Calculated properties

compound  space group  system  expt.  theory  cell volume per atom [Å3/atom]
hexagonal NbNiAs2  P6_3/mmc, No. 194  spin-paired calculation  NbNiAs2 (Pnma): volume 15.42 Å³/atom (diffraction)  r²SCAN+rVV10  16
AuCAs  P2/m  -  -  r²SCAN+rVV10  16
cubic ordered Mg0.5Zn0.5Mn  Fm-3m, No. 225  -  -  r2SCAN  16
hexagonal SrYScO4  P-62m, No. 189  -  -  r2SCAN  13